{"compound": "breakup of a C6 chain into CCCCC and atomic carbon (all adsorbed) on the (101̄5) face of ruthenium", "system": "chain-C6: a chain of bare carbon atoms", "method": "harmonic transition-state theory on RPBE//rev-vdW-DF2", "log10 of the forward rate constant in s⁻¹ (200 °C)": 1.0, "log10 of the forward rate constant in s⁻¹ (300 °C)": 3.1, "log10 of the forward rate constant in s⁻¹ (400 °C)": 4.6, "log10 of the backward rate constant in s⁻¹ (300 °C, per site at unit coverages)": 2.1}
{"compound": "α-cristobalite SiO2(101) with 4.9 single silanols per nm²", "system": "surface O atom (bonded to H and Si, and to Hf of the adsorbate; level with the adsorbate-free surface's top heavy atom) beside the adsorbed product of the step O-Hf(NEt2)3* + NH3 → O-Hf(NH2)(NEt2)2* + HNEt2 (earlier: Hf(NEt2)4 binds at O-H and loses NEt2 as HNEt2), coverage 0.61 per nm²", "method": "r²SCAN ΔSCF on r²SCAN+rVV10 geometries", "remark": "its lab check passed, but had no case like this; the product may have lower forms", "core-level O 1s binding energy (from the vacuum level of the adsorbate-free surface, calibrated to one measured line) [eV]": 538.86, "core-level O 1s binding-energy shift (relative to the substrate's own line) [eV]": 0.89, "initial-state part of the O 1s shift (relative to the substrate's own line) [eV]": 0.83, "final-state (screening) part of the O 1s shift (relative to the substrate's own line) [eV]": 0.06}
{"compound": "a shorted capacitor of wurtzite Al0.67Sc0.33N (0001) between N-ended NbN(111) electrodes", "system": "8 cation planes thick, ordered alloy with zigzag chains of the rarer cation, rock-salt NbN strained to fit the film, abrupt single-domain model, planes counted from the interface that the polarization points away from", "method": "r²SCAN+rVV10", "remark": "not checked against measurements; the electrode is strained by up to 5.0%; an electrode reconstructed", "out-of-plane polar cation-anion offset in cation plane 7 [Å]": 0.49, "out-of-plane polar cation-anion offset in cation plane 8 [Å]": 0.50}
{"compound": "silicon (100) surface, initially bare with p(2×2) buckled dimers, after adsorption of 6.8 × 10¹⁴ HCl molecules/cm²", "system": "in-plane supercell area: 1.18 nm2", "method": "HSE06//r²SCAN+rVV10", "remark": "a rebuilt layer, which a real surface needn't reach; r2SCAN+rVV10 missed its lab check on level shifts", "highest occupied level of the slab (relative to vacuum) [eV]": -6.39, "lowest unoccupied level of the slab (relative to vacuum) [eV]": -4.33}
{"compound": "the reaction Si(CH3)(N(CH3)2)* → N(CH3)2* + SiCH3* on Mo(110)", "method": "rev-vdW-DF2", "remark": "this method missed its lab check", "activation barrier from the adsorbed reactant [eV]": 0.25}
{"compound": "amorphous InGaZnO4", "system": "O atom (bonded to 2 In and 1 Ga; to 3 In and 1 Ga without the defect; 1.97 Å from the defect) at interstitial H (charge -1; as a hydroxyl; nearest metals Zn at 2.4 Å, Ga at 2.4 Å, Zn at 2.5 Å, In at 2.7 Å and In at 2.8 Å)", "method": "HSE06 on r²SCAN geometries", "remark": "such values missed their lab check; a learned potential made the glass; metals trap two of the electrons, and in HSE06 such forms are almost never as stable as charge +1; the sign means little, as η is near 1", "quadrupole coupling C_Q of ¹⁷O [MHz]": -3.70}
{"compound": "β-SiC", "system": "Mo at the Si position, lowest formation energy configuration for each q", "method": "DFT-r2SCAN", "remark": "not checked against measurements", "lowest principal value of the elastic dipole (positive if it expands the crystal) (charge +1, Fermi level at the valence band top) [eV]": 7.8, "middle principal value of the elastic dipole (positive if it expands the crystal) (charge +1, Fermi level at the valence band top) [eV]": 7.8, "highest principal value of the elastic dipole (positive if it expands the crystal) (charge +1, Fermi level at the valence band top) [eV]": 10.7}
{"compound": "monoclinic HfO2", "space_group": "P21/c", "method": "r²SCAN+rVV10//rev-vdW-DF2", "remark": "not checked against measurements", "formation energy [eV per atom]": -3.87, "measured": "formation enthalpy = -1145 kJ/mol, or -3.955 eV/atom (298 K, Barin thermochemical tables)"}
{"compound": "amorphous indium gallium zinc oxide with an atomic ratio of In:Ga:Zn = 3:1:2", "system": "In atom (bonded to 5 O; 3.55 Å from the defect) at interstitial H (charge +1; as a hydroxyl; nearest metals Zn at 2.3 Å, Zn at 2.3 Å, In at 2.6 Å, In at 2.9 Å and In at 3.0 Å)", "method": "LAK on r²SCAN geometries", "remark": "such values missed their lab check, which had only other elements; a learned potential made the glass; the sign means little, as η is near 1", "quadrupole coupling C_Q of ¹¹⁵In [MHz]": 272}
{"compound": "reaction Rh(CH2CHCH2)3(g) + 18 HCOOH(g) → Rh(s) + 27 CO(g) + 33/2 H2(g) + 9 H2O(g)", "method": "ωB97M-V with measured sublimation enthalpies", "remark": "this method missed its lab check", "reaction enthalpy at 298 K [eV]": 15.58}
{"compound": "zinc-blende GeSi", "space_group": "F-43m", "system": "Pd on Ge's site, ordered model, neutral, 1e20 defects/cm³, 300 K, relaxation-time approximation", "method": "PBEsol (partly with r²SCAN force constants) + T-matrix and Boltzmann transport", "remark": "the same calculation in r2SCAN missed its lab check; rough, as its electronic state depends on the k-points; the real, disordered material conducts heat much less well; the force constants are rough", "phonon frequency (below which 50% of the heat is carried) [THz]": 2.6, "phonon mean free path (below which 50% of the heat is carried) [nm]": 72}
{"compound": "amorphous indium gallium zinc oxide with an atomic ratio of In:Ga:Zn = 1:1:2", "system": "Ga atom (bonded to 4 O; 2.21 Å from the defect) at interstitial H (charge -1; as H on metal; nearest metals Zn at 1.7 Å, Zn at 1.8 Å, Ga at 2.2 Å, Zn at 2.9 Å and Zn at 3.1 Å)", "method": "LAK on r²SCAN geometries", "remark": "such values missed their lab check; a learned potential made the glass; usually not the lowest form at this charge; includes a lasting rearrangement of the glass; the sign means little, as η is near 1", "quadrupole coupling C_Q of ⁷¹Ga [MHz]": -22.2}